DFT results

* cubic SrTiO<sub>3</sub> in Pm-3m, neutral Vac<sub>Sr</sub> center, relative to the pure elements, supercell of 40 atoms: RPBE (remark: doubtful: it includes the strain energy of another functional's geometry) E<sub>form</sub> 7.8 eV
* wurtzite AlP, (11-20) surface, film thickness 11.7 Å: rSCAN electron affinity (EA) 3.9 eV
* WMoCuAl5 in P4/mmm, Hf substituting for W, 1 in 4: DFT (PBE) D(E) averaged from about 0.4 eV below to about 0.4 eV above E<sub>F</sub> 0.270 states/eV per atom
* KIn<sub>4</sub> in I4/mmm: r2SCAN+D3(BJ) computed energy band gap 0.0 eV
* chalcopyrite MgSiAs<sub>2</sub>, (110) surface, film thickness 8.4 Å: revPBE+D3(BJ) (remark: doubtful: it includes the strain energy of another functional's geometry) specific surface energy 1.0 J/m^2
* orthorhombic Ge2 O8 Sn1 Ti1 in Cmmm, neutral Sn on the Ge site (SnGe), periodic cell with 24 atoms: DFT (PBE) computed largest spacing between adjacent energy levels near the Fermi level 1.931 eV, computed highest occupied to lowest unoccupied eigenvalue gap 1.931 eV
* Sn<sub>3</sub>SiO<sub>8</sub> in Immm, neutral Vac<sub>O</sub> center (next to 1 Si and 2 Sn), relative to the pure elements, supercell of 36 atoms: DFT (PBEsol) E<sub>form</sub> 3.6 eV
* CdZn<sub>2</sub>O<sub>3</sub> in P3m1, Sn<sub>Cd</sub> center, 1 out of 4: DFT (PBE) computed largest spacing between adjacent energy levels near the Fermi level 0.410 eV, computed highest occupied to lowest unoccupied eigenvalue gap 0.410 eV
* rock-salt RbF in Fm-3m, (001) surface, film thickness 8.4 Å: HSE06@PBE VBM depth below vacuum 7.5 eV
* NiAs-type CrTe, (11-20) surface, film thickness 4.0 Å: r2SCAN meta-GGA (remark: doubtful: it includes the strain energy of another functional's geometry) specific surface energy 0.3 J/m^2
* Cd<sub>2</sub>SSe in P-4m2, I<sub>S</sub> center, 1 out of 8: r2SCAN meta-GGA unit-cell edge length a 4.302 angstrom, length of lattice vector c 6.064 angstrom, average bond length at the dopant site (4 nearest neighbors) 3.036 angstrom, relative change in volume per atom 3.680 %
* D022-TiGa<sub>3</sub>, (100) surface, film thickness 3.8 Å: DFT (PBEsol) work function 4.2 eV
* SnGe<sub>3</sub>S<sub>8</sub> in I-42m: PBE+D3(BJ) calculated density 3.588 g cm⁻³, mean nearest-neighbour distance 2.266 angstrom, unit-cell edge length a 5.027 angstrom, length of lattice vector c 21.72 angstrom, mean Ge–neighbor distance (4 nearest neighbors) 2.256 angstrom, mean Sn–neighbor distance (4 nearest neighbors) 2.415 angstrom
* Mg<sub>2</sub>SnSiO<sub>6</sub> in R3, Sb<sub>Si</sub> center, 1 out of 4: DFT (PBEsol) unit-cell edge length a 5.124 angstrom, length of lattice vector c 13.82 angstrom, average bond length at the dopant site (6 nearest neighbors) 2.087 angstrom, relative change in volume per atom 4.722 %
* AlAs, film, in (10-10) orientation,, ~14 Å thick, outermost As replaced by N: HSE06 hybrid DFT electron affinity (EA) 3.6 eV
* Sn3PbS2Se2, sheet: WC (remark: doubtful) electron affinity (EA) 3.4 eV
* lithium nitrate in R-3c, rhombohedral: HSE06@PBE computed energy band gap 5.1 eV
* Sc<sub>4</sub>GaN<sub>5</sub> in C2/m: PET-OMat-S (machine-learned potential) lowest ω<sub>opt</sub>(Γ) (< 0 if imaginary) 102.0 1/cm
* MgSn<sub>3</sub>O<sub>4</sub> in I4mm, atomically thin sheet, layer count 1: PBEsol+D3 (remark: doubtful) electron affinity (EA) 1.5 eV
* Ti<sub>2</sub>AsPCl<sub>2</sub> in Pm, atomically thin sheet, 2-layer: PBE+D3(BJ) computed energy band gap 0.5 eV
* L10 CoNi in P4/mmm, (110) surface, 5.1 Å film: DFT (PBEsol) mean nearest-neighbour distance 2.401 angstrom, distance between the top and bottom atomic planes of the slab 3.387 angstrom, shortest interatomic distance d<sub>min</sub> 2.393 angstrom
* Ti<sub>2</sub>NbMoAl<sub>12</sub> in Pmmm: DFT (PBEsol) unit-cell edge length a 3.803 angstrom, b-axis length 7.602 angstrom, length of lattice vector c 8.513 angstrom
* tetragonal As2 Ca1 Co1 Fe1 (100) in I-4m2, t_film = 7.8 Å: DFT (PBE) (remark: doubtful) specific surface energy 1.3 J/m^2
* Pd<sub>3</sub>Cu in I4/mmm, neutral Vac<sub>Pd</sub> center (site 1 of 2), Cu-rich limit, 32-atom supercell: DFT (PBEsol) E<sub>form</sub> 1.4 eV
* RbKSn<sub>2</sub>O<sub>3</sub> in R-3m: SevenNet-0 (machine-learned potential) Voigt–Reuss–Hill shear modulus 12.89 GPa, Hill Young's modulus E<sub>H</sub> 31.38 GPa, elastic stiffness c11 63.98 GPa, elastic stiffness c12 16.86 GPa, elastic stiffness c13 -0.18 GPa, elastic stiffness c33 27.09 GPa
* SnGeSe<sub>4</sub> in P2/m, neutral Ge<sub>Sn</sub> center, +1.5% biaxial strain in the (100) plane (hexagonal {0001}), 24-atom supercell: rev-vdW-DF2 D(E) averaged from about 0.4 eV below to about 0.4 eV above E<sub>F</sub> 0.305 states/eV per atom
* Sb<sub>2</sub>O<sub>3</sub> in P2<sub>1</sub>/c: PBE+D3(BJ) formation energy from the elements -1.3 eV per atom [experiment: Sb4O6 (senarmontite, Fd-3m): formation enthalpy = -344.3 kcal/mol (298 K)]
* zinc-blende InP in F-43m, (110) surface, film thickness 6.3 Å: HSEsol electron affinity (EA) 4.4 eV [experiment: electron affinity = 4.4 eV ((110) face, derived from the photoelectric threshold)]
* Pt2Pd6SiGe7 in Cm: DFT (PBEsol) volume per atom 16 Å3/atom
* PbZrS<sub>3</sub> in Pnma, (010) surface, film thickness 5.6 Å: DFT (PBEsol) (remark: doubtful: it includes the strain energy of another functional's geometry) specific surface energy 0.8 J/m^2
* WMoTe<sub>4</sub> in Cm: SevenNet-0+D3(BJ) (machine-learned potential) K<sub>0</sub> 50 GPa
* InAl<sub>2</sub>N<sub>3</sub> in P3m1, (11-20) surface, film thickness 6.5 Å: DFT (PBE) electron affinity (EA) 4.1 eV